Sn₂Cu₃Pd₃ (R-3m) by MACE-MPA-0 (machine-learned potential) → stiffness matrix element C11 193.8 GPa, stiffness matrix element C12 105.3 GPa, stiffness matrix element C13 77.00 GPa, stiffness matrix element C33 207.8 GPa, stiffness matrix element C44 19.44 GPa
tetragonal WO₃ (P4/nmm) by PBEsol → calculated band gap 0.51 eV [experimental value: WO3 (phase not stated): band gap = 2.8 eV (orthorhombic)]
Ni₂MgP (Pnma), -0.5% [001] uniaxial strain by PET-MAD-S 1.6 (machine-learned potential) → energy relative to the unstrained structure 0.114 meV atom⁻¹, uniaxial normal stress (compression negative) -0.572 GPa
HfZr4N5 (I4/m) by PET-OMat-S (machine-learned potential) (remark: without LO-TO splitting) → highest-frequency Γ mode without LO–TO splitting 481 cm-1
Al₃PAsSb (Cm) by PET-MAD-S 1.6+D3(BJ) (machine-learned potential) → softest optical mode frequency at q = 0 (negative if unstable) 79.90 cm-1
TiP-type ZrAs (P63/mmc) by PBEsol → volume per atom 19.9 Å3/atom [experimental value: volume = 20.16 Å³/atom (diffraction)]
PHF₂ (P2₁2₁2₁), -1.5% biaxial strain parallel to (001) by TPSS → calculated band gap 3.30 eV
MnBr₂ (C2/m) by rev-vdW-DF2 → net spin moment 0.00 μ_B/atom
HfZr3N4 (P-6m2) by SCAN (remark: doubtful: it includes the strain energy of another functional's geometry) → enthalpy of formation -1.96 eV/atom
Pt₇Li (Fm-3m) by r2SCAN → density of states N(E) averaged over approximately EF ± 0.2 eV 1.065 states/eV per atom
MgI2 (P42/nmc) by rVV10 → effective mass of electrons 0.26 m_0
Sn₂Ge₇Si (R3m) by PBE → volume per atom 25.9 Å3/atom